Compound  Symmetry  Case  Functional  Remark  Result  measured
Rh7WSe36Cl24  P1  -  r²SCAN+rVV10  -  density 4.30 g/cm³; E<sub>compound</sub> − E<sub>competing</sub> phases 33 meV per atom; cohesive energy (E<sub>coh</sub>) 3.08 eV/atom  -
LuAg<sub>40</sub>Sb<sub>7</sub>S<sub>32</sub>  Cm  -  r²SCANh  -  magnetic moment 0.00 μ_B/atom  -
NaYTe<sub>2</sub>  R-3m  -  a fit to the RPA's screening (on r²SCAN's bands)  -  inverse screening length 1.15 Å⁻¹  -
K2Ga4O7  P-31m  -  hybrid DFT (HSE06)  -  calculated minimum direct energy gap 4.96 eV; calculated SOC-corrected band gap 4.92 eV  -
Ba4InI3  Pm-3m  -  r²SCAN+rVV10  -  bulk modulus K 25 GPa  -
Mg<sub>15</sub>Si(20-21) slab  P-6m2  -  DFT (r2SCAN)  -  surface energy per unit area 0.69 J m-2  -
Ni2Ir  Immm  (001) surface  DFT (r2SCAN)  -  work function 4.60 eV  -
L12 YAl3  Pm-3m  -  DFT (r2SCAN)  -  ΔE<sub>f</sub> -0.44 eV/atom  YAl3 (P63/mmc): formation enthalpy -0.4809 eV/atom (Calvet calorimetry)
Mg<sub>8</sub>ScAl<sub>15</sub>Ge<sub>8</sub>N<sub>32</sub>  I-4  -  r²SCANh  -  mean atomic volume 11.1 Å^3/atom  -
Sr<sub>2</sub>BeSi<sub>2</sub>O<sub>7</sub>  P-42<sub>1</sub>m  -  DFT (r2SCAN)  -  optical dielectric constant calculated with r2SCAN 2.82  -
ZnDyCsSe3  Cmcm, no. 63  -  r²SCAN+rVV10  -  modulus of rigidity 20 GPa; Young's modulus E 48 GPa  -
TiCr<sub>2</sub>AlC<sub>2</sub> (chromium titanium aluminum carbide)  P6<sub>3</sub>/mmc  (10-10) surface  DFT (r2SCAN)  -  surface energy per unit area 2.00 J m-2  -
Sc<sub>5</sub>Co<sub>4</sub>Ag  P4/mmm  -  r²SCAN+rVV10  -  equilibrium crystal shape (ECS) elongation 1; Wulff shape flatness 1.33; Wulff area fraction of the main facet family 27 %; weighted surface energy of the Wulff shape 1.819 J m-2; formation energy of a 5 nm nanoparticle -0.062 eV/atom  -
RaCoO3  C2/m  -  DFT (r2SCAN)  -  ΔE<sub>f</sub> -1.91 eV/atom  -
Sc<sub>6</sub>O  R-3  -  r²SCAN+rVV10  -  density 3.27 g/cm³; E<sub>compound</sub> − E<sub>competing</sub> phases 18 meV per atom; cohesive energy (E<sub>coh</sub>) 4.94 eV/atom; D(E<sub>F</sub>) 0.69 per eV per atom  -
Y<sub>5</sub>HfN<sub>6</sub>(131) slab  C2/m  -  DFT (r2SCAN)  -  work function 1.82 eV  -
ScRh2Sn2  Pmmn  (010) surface  DFT (r2SCAN)  -  surface energy per unit area 1.14 J m-2  -
Co23Rh24IrAs24  Pm  -  DFT (r2SCAN)  -  bulk modulus K 199 GPa  -
Li<sub>5</sub>ScO<sub>4</sub>  Pbca  -  hybrid DFT (HSE06)  -  calculated minimum direct energy gap 6.28 eV  -
double perovskite Ba2NiMoO6  Fm-3m  (331) surface  r²SCAN+U  may be polar  surface energy per unit area 1.17 J m-2  -
Pb<sub>11</sub>CuSn<sub>4</sub>Te<sub>16</sub>  P1  -  HSEsol  -  calculated band gap E<sub>g</sub> 0.00 eV  -
SnTaO<sub>3</sub>  C2  H<sub>i</sub> defect  a hydrogen-like model (on r²SCAN's band mass)  a hydrogen-like estimate  donor ionization energy ΔE<sub>D</sub> from the conduction band edge 0.00 eV; deepest defect level measured from the nearest band edge 0.00 eV  -
NdNi2Ge2  I4/mmm  (116) surface, no spin  DFT (r2SCAN)  -  surface energy per unit area 1.34 J m-2  -
TiTa<sub>3</sub>B<sub>4</sub>  Pmm2  -  DFT (r2SCAN)  -  modulus of rigidity 222 GPa; Young's modulus E 527 GPa  -